DFT results

At the PET-OMAD-S (machine-learned potential) level, Hf3TiP4 [P3m1] shows a formation energy from the elements of -1.35 eV per atom.
According to MACE-MPA-0 (machine-learned potential), cubic TiAl3 intermetallic [Fm-3m] has a mean atomic volume of 16.6 Å³/atom.
At the DFT-r2SCAN level, monoclinic tantalum chromium tungsten nitride (Ta2CrWN2) [P2_1/m] shows a mean atomic volume of 11.8 Å³/atom.
According to DFT-PBEsol, trigonal silver cobalt titanium selenide (Ag2Co2TiSe6) [P-31m] has a crystallographic density D_x of 6.695 g cm⁻³, a mean distance to the closest neighbouring atom of 2.482 angstrom, an a-axis length of 6.045 angstrom, a lattice parameter c of 6.703 angstrom and an average Co-site bond length (6 nearest neighbors) of 2.400 angstrom.
At the SCAN level, tetragonal BaSrCa2Sb2O [I4mm] (remark: doubtful: it includes the strain energy of another functional's geometry) shows a formation energy from the elements of -1.85 eV per atom.
According to DFT-PBEsol, tetragonal Ti2FePtCo2Al2 [P-4m2] has a lowest zone-center optical phonon frequency (negative if imaginary) of 132.9 cm^-1.
At the DFT-HSE06 level, BeCd3S4 [I-42m] (+1% uniaxial strain along [110]) shows a calculated electronic band gap of 2.70 eV.
According to DFT-HSE06, D019 MoCo3 [P63/mmc] (remark: doubtful: the cells may be in different spin or electronic states, so their differences needn't come from the stated change) has a near-Fermi-level density of states (DOS, window half-width ≈ 0.2 eV) of 0.310 states/eV per atom and a spin polarisation in the vicinity of the Fermi level of -2.16 %.
At the SevenNet-0 (machine-learned potential) level, hexagonal SrCu3Al2 intermetallic [P6/mmm] shows a mean atomic volume of 17.4 Å³/atom.
According to DFT-r2SCAN, monoclinic Sc2Ga4AlInO12 [C2] (uniaxial strain ε = -2% along [100]) has a mean atomic volume of 11.4 Å³/atom.
At the DFT-r2SCAN level, SrLiAs [P63/mmc] shows a mean atomic volume of 23.8 Å³/atom. When SrLiAs (Pnma) is measured, the volume is 23.13 Å³/atom (295 K, diffraction).
According to SCAN, Sc3TiO [Pm-3m] (on the lattice of Sc3SnO) has a calculated electronic band gap of 0.00 eV.
At the DFT-r2SCAN level, tetragonal potassium nickel chloride (K2NiCl5) [I4mm] shows a crystallographic density D_x of 2.383 g cm⁻³, a mean distance to the closest neighbouring atom of 2.497 angstrom, an a-axis length of 7.010 angstrom, a lattice parameter c of 8.910 angstrom and an average K-site bond length (10 nearest neighbors) of 3.379 angstrom.
According to rev-vdW-DF2, trigonal W3TaS2Se4Te2 [P3m1] (P3m1 ordering, 4% unlike pairs) has a formation energy from the elements of -0.55 eV per atom.
According to DFT-PBEsol, a sheet of Ge2SSe3 has a near-Fermi-level density of states (DOS, window half-width ≈ 0.2 eV) of 0.268 states/eV per atom.
At the r2SCAN+D3(BJ)-ATM level, triclinic C3H5N9 [P-1] ((001)-plane biaxial strain: -3%) shows an electron band mass of 2.29 m0.
At the DFT-r2SCAN level, orthorhombic Au2GaAl2 intermetallic [Cmc2_1] (remark: without LO-TO splitting) shows an ω_max(Γ) of 302 cm^-1.
According to DFT-PBEsol, trigonal RuAl4Ni5 intermetallic [P3m1] has a magnetization M of 0.19 μB/atom.
According to DFT (LDA), tetragonal BiPOS2 [P4/nmm] (at a pressure of 2 GPa) has a mean atomic volume of 17.1 Å³/atom.
At the SevenNet-l3i5 (machine-learned potential) level, orthorhombic Hf2Rh2Zn intermetallic [Immm] shows a bulk elastic modulus of 165 GPa.
According to DD-RSH-CAM, triclinic C11H24Cl6Ga2Te2 [P-1] has a calculated min. direct gap of 6.814 eV.
According to DFT-HSE06, rhombohedral Zr6CSb [R-3] has a bulk elastic modulus of 117 GPa.
At the HSE06+D3(BJ) level, triclinic C32H26P2O4 [P-1] shows a lowest zone-center optical phonon frequency (negative if imaginary) of 38.51 cm^-1.
According to HSE12+SOC, La8P4Se2S [C2/m] has a near-Fermi-level density of states (DOS, window half-width ≈ 0.4 eV) of 0.366 states/eV per atom.
According to rVV10, monoclinic V3Ru2Fe2 intermetallic [C2/m] (ferromagnetic alignment) (remark: doubtful) has a mean atomic volume of 13.1 Å³/atom.
At the DFT-r2SCAN level, rhombohedral zirconium vanadium nitride (Zr4VN5) [R-3m] shows a mean atomic volume of 11.4 Å³/atom.
At the DFT-HSE06 level, trigonal LaHfSbO6 [P312] ((11-20)-plane biaxial strain: +0.5%) shows a mean atomic volume of 14.4 Å³/atom.
According to DFT-r2SCAN, cubic plutonium selenide (PuSe) [Pm-3m] has a near-Fermi-level density of states (DOS, window half-width ≈ 0.2 eV) of 0.768 states/eV per atom, a mean Fermi velocity ⟨v_F⟩ of 2.200 10⁵ m/s, a spin polarisation in the vicinity of the Fermi level of 98.89 %, a Hill-averaged shear modulus G_H of 38.22 GPa, a Hill Young's modulus E_H of 98.80 GPa and an elastic stiffness constant C11 of 123.8 GPa.
At the DFT-HSE06 level, HfFe4Al8 [I4/mmm] (at 5 GPa) (remark: doubtful) shows a mean atomic volume of 14.0 Å³/atom.
At the r2SCAN+D3(BJ) level, monoclinic NbHf2Te3SSe2 [Cm] shows a formation energy from the elements of -1.09 eV per atom.
According to DFT-r2SCAN, hexagonal Li4IrAuIn2 intermetallic [P-6m2] (remark: doubtful) has a near-Fermi-level density of states (DOS, window half-width ≈ 0.2 eV) of 0.370 states/eV per atom.
At the PET-OMat-S (machine-learned potential) level, rhombohedral Ga2In5As2Sb5 [R3m] shows an elastic stiffness constant C44 of 18.45 GPa, a Hill-averaged Poisson ratio of 0.282, a Vickers hardness H_V from an empirical formula of 3.122 GPa, a polycrystalline longitudinal sound velocity of 3.573 km/s, a S-wave velocity of the polycrystalline material of 1.967 km/s and an elastic-constant Debye temperature T_D of 204.2 K.